Calculated properties

Fe3CoPt4Ni4 [#25], +3.6% [001]/[100] shear strain | EAM (force field) | energy relative to the unstrained cell: 4.533 meV/atom | shear stress: 3.368 GPa
Sc2TiPd [#123] | PBEsol | bulk modulus: 97 GPa
PdIn2 [#225] | AM05 | density of states within about 0.2 eV of the Fermi level: 0.374 states/eV per atom | mean Fermi velocity: 11.69 10⁵ m/s
Bi2OS2 [#129] | HSE06+D3 | computed band gap: 1.28 eV [experiment: band gap 0.99 eV (tetragonal layered, CeOBiS2 type, powder, diffuse reflectance)]
SrAu2GeO4 [#23], ε_[010] = -3%, uniaxial | revPBE0 | computed band gap: 2.01 eV
Fe2Co2Al [#166] | PBEsol | lowest optical phonon at the zone centre (negative if imaginary): 216.8 cm⁻¹
PbSi5Ge6 [#156] | PBEsol | density of states within about 0.4 eV of the Fermi level: 0.171 states/eV per atom
C5H5Br2N [#29], at p = 1.5 GPa | r2SCAN+D3(BJ) | lowest optical phonon at the zone centre (negative if imaginary): 18.88 cm⁻¹
C2As2F12N2Te4 [P21/c], at 3 GPa | r2SCAN+D3(BJ) | volume: 16.2 Å³/atom
Mg4La2PtAg [#38] | HSE06 | volume: 24.5 Å³/atom
Bi2TeO6 [#64] | r2SCAN | volume: 13.4 Å³/atom
Pd6CoAl2 [#69], (001) biaxial strain, ε = +1% | r2SCAN (remark: doubtful: the cells may be in different spin or electronic states, so their differences needn't come from the stated change) | density of states within about 0.2 eV of the Fermi level: 0.521 states/eV per atom | spin polarisation near the Fermi level: -44.16 % | largest spin moment on one atom: 2.085 μB